Simulation summary

At the rev-vdW-DF2 level, W2TiMoTe8 [P3m1] (-0.8% uniaxial strain along [1-100]) shows a cell volume per atom of 25.7 Å3/atom.
At the SevenNet-l3i5 (machine-learned potential) level, 9R-BaRuO3 (-0.75% [1-100] uniaxial strain) shows a cell volume per atom of 14.3 Å3/atom. When unstrained BaRuO3 (R-3m) is measured, the volume is 13.78 Å³/atom (diffraction).